With MGGAC, we obtain for Cs2BaCd2Se4 (C2/m) an electron effective mass m* of 0.32 m₀.

Calculations on CdBi2S4 (R-3m) with PBEsol+D3(BJ) yield an average volume per atom of 22.7 Å^3/atom.

Calculations on ZrSi2O6 (C2) with GGA-PBEsol yield an average volume per atom of 15.6 Å^3/atom.

Calculations on chromium aluminum carbide (Cr2AlC) (R3m) with rMS-RPBEl yield an average volume per atom of 11.0 Å^3/atom.

Calculations on BeHg4Se5 (I-4) with SOGGA yield a ΔE_f of -0.28 eV/atom.

With r²SCAN, we obtain for OsBi6O12 (R-3) (at 12 GPa) an electronic DOS in a window of about ±0.4 eV centered on the Fermi energy of 0.298 states/eV per atom.

With r²SCAN, we obtain for CrSnO2 (P6_3/mmc) (up-up-down-down magnetic structure) a magnetic moment of 0.00 μB per atom.

Calculations on Al3Cu4 (I4/mmm) with optPBE-vdW yield an electronic DOS in a window of about ±0.2 eV centered on the Fermi energy of 0.199 states/eV per atom.

With rev-vdW-DF2, we obtain for In4SeS3 (Cm) a volumetric mass density of 4.764 g/cc, a ⟨d_NN⟩ of 2.563 Å, a length of lattice vector a of 16.61 Å, a unit-cell parameter b of 3.941 Å, a unit-cell parameter c of 6.822 Å and a β angle of the conventional unit cell of 97.81 degrees.

Calculations on PtTa2O6 (P42/mnm) with PET-OMat-S (machine-learned potential) yield an average volume per atom of 12.5 Å^3/atom.

Calculations on Li3Ag2Cu (Amm2) with HSE yield a theoretical E_gap of 0.00 eV.

Calculations on La4Ni3PtO10 (P-1) with HSE yield a maximum distance from Ni to its first-shell neighbors of 2.198 Å.

With r²SCAN, we obtain for Mg7Se5Te2 (R3m) a theoretical E_gap of 2.20 eV.

With HSE, we obtain for Y2Ni3ZnGe4 (P-4m2) (under 16 GPa pressure) an electronic DOS in a window of about ±0.2 eV centered on the Fermi energy of 0.239 states/eV per atom.

Calculations on SrGaSiH (P3m1) (+2.4% isotropic strain within the (10-10) plane) with HSE yield a unit-cell parameter c of 5.104 Å, a volumetric mass density of 3.969 g/cc and an out-of-plane strain normal to (10-10) of -0.995 %. As measured, unstrained SrGaSiH (P3m1) has a = 4.188, c = 5.003 Å (diffraction).

Calculations on Pb3CdSe4 (Amm2) (under 2 GPa pressure) with evGW0@PBEsol (remark: doubtful) yield a k at 589 nm of 1.537.

Calculations on Al4NP2Sb (P3m1) with PET-OMat-S (machine-learned potential) yield a ΔE_f of -0.38 eV/atom.

With r²SCAN, we obtain for ullmannite-type IrBiSe (uniaxial strain ∥ [111]: +0.8%) a theoretical E_gap of 0.73 eV.

Calculations on TiNiSi4 (F222) with GGA-PBEsol yield a ΔE_f of -0.30 eV/atom.

Calculations on Fe5Si (P-3m1) (-0.5% isotropic strain within the (0001) plane) with r2SCAN+rVV10 yield an electronic DOS in a window of about ±0.2 eV centered on the Fermi energy of 0.647 states/eV per atom, a spin polarization near E_F of -44.36 % and a max. atomic spin moment m_s of 2.637 Bohr magnetons.

Calculations on CsCrTeO6 (P312) (at 5 GPa) with WC yield a magnetic moment of 0.11 μB per atom.

Calculations on GaAl2N3 (Amm2) with HSE yield a volumetric mass density of 4.510 g/cc, a ⟨d_NN⟩ of 1.895 Å, a length of lattice vector a of 4.330 Å, a unit-cell parameter b of 3.293 Å, a unit-cell parameter c of 17.11 Å and a mean distance d_avg of the 5 nearest atoms from the Ga site of 2.017 Å.

Calculations on W2VS5Te (P3m1) with r2SCAN+D3(BJ) yield a ΔE_f of -0.84 eV/atom.

Calculations on Ni2GaS3 (Cc) with PBEsol+DMFT yield a highest long-lived on-site d-electron moment in the paramagnetic (PM) phase of 0.354 Bohr magnetons, a highest instantaneous on-site magnetic moment of the d electrons of 1.089 Bohr magnetons and a quasiparticle mass enhancement 1/Z of 1.873.